According to r2SCAN, tetragonal ZnCdSiS4 in I-4 has a crystallographic density Dx of 3.66 g/cm^3, a formation energy with respect to competing phases of 18 meV atom⁻¹ and a cohesion energy of 3.53 eV atom⁻¹.
According to HSE06, PbFCl-type LaSF has a calculated lowest direct bandgap of 2.41 eV. Experiment gives LaSF (P4/nmm) an optical gap of 2.8 eV (at an unstated temperature).
At the r2SCAN level, the (10-2) surface of LaB3O6 in P21/c shows a surface energy of 1.03 J/m².
At the r²SCAN+rVV10 level, SrSc2Se4 in P2/m shows a formation energy per atom of -2.08 eV atom⁻¹.
At the r2SCAN level, CuNb2BSe2 in P3m1 shows an atomic volume of 16.4 Å^3/atom.
According to r²SCAN+rVV10, hexagonal Sr9O7 in P-6m2 has a bulk modulus B of 61 GPa.
According to r²SCAN+rVV10, monoclinic Bi2Mg2Na in C2/m (wavelength: 633, thickness: 10) has an a* (redness/greenness) of 6, a CIELAB b* of 11, a chroma of 13, a solar absorptance αs (flat surface) of 52 %, a luminous transmittance in daylight (10 nm film) of 61 % and a width of the hyperbolic energy window of 2.01 eV.
At the r2SCAN level, a (210) slab of tetragonal Sn2GaTa5 in I4/mcm shows an E_vac − EF of 4.23 eV.